First-principles data

revTPSS run on zincblende BeTe finished: E_form = -0.36 eV per atom
DFT-PBEsol run on GaBa2Se4 (space group P21/c) finished: unit cell dimension a = 13.130 Å, b lattice parameter = 6.399 Å, unit-cell parameter c = 20.411 Å, lattice angle β = 104.28 degrees [expt.: a = 13.239, b = 6.431, c = 20.643 Å (single crystal, single-crystal X-ray diffraction, on the paper's own axes)]